DFT results

According to HSE06 hybrid DFT, CoIn6 (P4/mmm) has an electronic DOS in a window of about ±0.2 eV centered on the Fermi energy of 0.482 states/eV per atom. At the MACE-MPA-0 (machine-learned potential) level, orthorhombic lead(II) carbonate (PbCO₃) (Pmmn, orthorhombic) shows an average volume per atom of 13.3 Å³ per atom. Experimentally, PbCO3 (Pnma) has a volume of 13.50 Å³/atom (diffraction). According to DFT-LDA, orthorhombic Ti₃Sn (pressure: 12 GPa) has an average volume per atom of 15.6 Å³ per atom. At the DFT (PBEsol) level, MoNbCN (P4/mmm) shows a mass per unit volume of 8.570 g/cm^3, an average nearest-neighbour interatomic distance of 2.162 Å, a cell parameter a of 3.103 Å, a c-axis length of 4.325 Å and a mean Mo-site bond distance (CN = 6) of 2.183 Å.